First-principles data

MgO [Fm-3m], +1.5% uniaxial strain along [111]; rigid-ion Morse (force field); atomic volume 9.6 Å^3/atom; vs experiment: unstrained MgO (Fm-3m): volume 9.35 Å³/atom (300 K, diffraction)
MnFe2Si [Fm-3m], -1% uniaxial strain along [111]; PET-OMat-S (machine-learned potential); atomic volume 10.8 Å^3/atom; vs experiment: unstrained MnFe2Si (Fm-3m): volume 10.92 Å³/atom (diffraction)
Sc5AlN6 [P2/m], -1% uniaxial strain along [001]; PBEsol; atomic volume 10.7 Å^3/atom
ordered CuIn0.5Ga0.5O2 [C2/m, No. 12], external pressure of 2.5 GPa; r²SCAN; conduction-band effective mass 0.48 m_e
Ni17Er2Ca3Ge8 [Amm2, No. 38]; PBE; formation enthalpy -0.46 eV per atom
ZnCdSeTe [Pmm2], -2% uniaxial strain along [010]; PBE+D4; atomic volume 28.5 Å^3/atom
W6Ta [C2/m, No. 12], -2.4% isotropic strain within the (001) plane; r²SCAN; atomic volume 15.7 Å^3/atom
ordered InSe0.75S0.25 [P3m1, No. 156], P3m1 atomic arrangement with 0% mixed pairs; PBE+D3; hole eff. mass (directional harmonic avg.) 0.139 m_e
Li4AgI5 [I4/mmm]; PBEsol (remark: doubtful: it includes the strain energy of another functional's geometry); formation enthalpy -1.16 eV per atom
RuSi [F-43m]; r²SCAN; atomic volume 18.5 Å^3/atom
L11 CuNi; SevenNet-l3i5 (machine-learned potential); total-energy difference E − E_P-6m2 -1.37 meV atom⁻¹
Zn4SeTe3 [R3m]; PBE; formation enthalpy -0.61 eV per atom
B2AlAsSb2 [P3m1, No. 156]; MACE-MPA-0 (machine-learned potential); atomic volume 20.1 Å^3/atom
Zn2Ge2AsP3 [C2], at 4.5 GPa; r²SCAN; longest As–X distance (X = first-shell neighbor) 2.400 Å; volume change -4.851 %
BiSbSe3, two-dimensional structure, in-plane strain: +1.2%, biaxial; PBEsol; conduction-band effective mass 0.11 m_e
ordered InGa0.5Al0.5O3 [R3, No. 146], +2% axial strain in the [0001] direction; PBEsol; hole eff. mass (directional harmonic avg.) 1.592 m_e; energy difference ΔE with respect to the unstrained lattice 2.486 meV atom⁻¹; uniaxial stress (+ tensile, − compressive) 4.106 GPa